First-principles data

Calculations on Ga2O3 [No. 148] (at 6 GPa) with r2SCAN yield a length of lattice vector a of 4.987 Å, a lattice constant c of 13.64 Å, a mass per unit volume of 6.359 g/cm^3, a mean NN distance of 1.892 Å, a min. Ga–1NN distance of 1.873 Å and a longest Ga bond length in the first coordination shell of 1.972 Å. When Ga2O3 (hexagonal) at ambient pressure is measured, the density is 6440 kg/m³.
With r2SCAN, we obtain for RbZnP [No. 129] a length of lattice vector a of 4.232 Å, a lattice constant c of 8.132 Å, a mass per unit volume of 4.147 g/cm^3 and a mean NN distance of 2.787 Å.
Calculations on hexagonal diamond Si [P63/mmc] with r2SCAN yield a length of lattice vector a of 3.829 Å, a lattice constant c of 6.336 Å, a mass per unit volume of 2.319 g/cm^3, a mean NN distance of 2.351 Å and a mean interatomic distance between silicon and its 4 nearest neighbouring atoms of 2.355 Å. Experiment gives it a = 3.8, c = 6.28 Å (Si(IV), hexagonal hP4, 293 K, metastable phase). Experiment gives Si (α) a density of 2.33 g/cm³ (298 K).
Calculations on VRuIrGa [No. 216] with r2SCAN yield a length of lattice vector a of 6.013 Å, a mass per unit volume of 12.64 g/cm^3, a mean NN distance of 2.604 Å, a min. V–1NN distance of 2.604 Å and a longest V bond length in the first coordination shell of 2.604 Å.
With r2SCAN, we obtain for TiS2 [No. 136] (at 2 GPa) a length of lattice vector a of 5.821 Å, a lattice constant c of 3.402 Å, a mass per unit volume of 3.226 g/cm^3, a mean NN distance of 2.359 Å, a min. S–1NN distance of 2.359 Å and a longest S bond length in the first coordination shell of 2.482 Å. When TiS2 (P-3m1) at ambient pressure is measured, the density is 3.28 g/cm³.
Calculations on Rb2PtS2 [No. 71] with r2SCAN yield a length of lattice vector a of 3.651 Å, a lattice parameter b of 7.329 Å, a lattice constant c of 9.886 Å, a mass per unit volume of 5.401 g/cm^3 and a mean NN distance of 2.784 Å. Experiment gives it a = 3.64, b = 7.33, c = 9.87 Å (diffraction, on the paper's own axes).
Calculations on MgZrN2 [R-3m] with r2SCAN yield a length of lattice vector a of 3.213 Å, a lattice constant c of 15.38 Å, a mass per unit volume of 5.198 g/cm^3 and a mean NN distance of 2.239 Å.
With r2SCAN+rVV10, we obtain for W2SeS2Te [Cm] a length of lattice vector a of 27.19 Å, a lattice parameter b of 3.287 Å, a lattice constant c of 5.665 Å, a mass per unit volume of 8.524 g/cm^3, a mean NN distance of 2.478 Å and a β (conventional cell) of 100.7 °.
With r2SCAN, we obtain for Rh10SnPb [No. 12] (+1% uniaxial strain along [100]) a length of lattice vector a of 7.863 Å, a lattice parameter b of 7.802 Å, a lattice constant c of 6.155 Å, a mass per unit volume of 12.57 g/cm^3, a mean NN distance of 2.698 Å and a min. Rh–1NN distance of 2.656 Å.
Calculations on HfNbCSn [No. 186] with r2SCAN yield a length of lattice vector a of 3.262 Å, a lattice constant c of 14.30 Å, a mass per unit volume of 10.13 g/cm^3 and a mean NN distance of 2.423 Å.
With HSE06, we obtain for CdMgSSe [No. 8] a length of lattice vector a of 15.39 Å, a lattice parameter b of 4.186 Å, a lattice constant c of 7.251 Å, a mass per unit volume of 3.990 g/cm^3, a mean NN distance of 2.523 Å and a β (conventional cell) of 118.0 °.
Calculations on B4PAsSb2 [R3m] (+1% uniaxial strain along [11-20]) with HSE06 yield a length of lattice vector a of 3.503 Å, a lattice constant c of 34.35 Å, a mass per unit volume of 5.328 g/cm^3, a mean NN distance of 2.072 Å, a min. Sb–1NN distance of 2.184 Å and a longest Sb bond length in the first coordination shell of 2.278 Å.